According to GGA-PBEsol, PdNiAuIn [Pmmm, no. 47] (remark: doubtful) has a ⟨vF⟩ of 4.034 10⁵ m/s.
According to optB88-vdW, Te [P3121] (remark: without LO-TO splitting) has a maximum zone-center phonon frequency (no LO-TO splitting) of 126 cm-1. In the lab, Te (P3121) shows a highest zone-centre phonon of 141.2 cm⁻¹ (powder, Raman).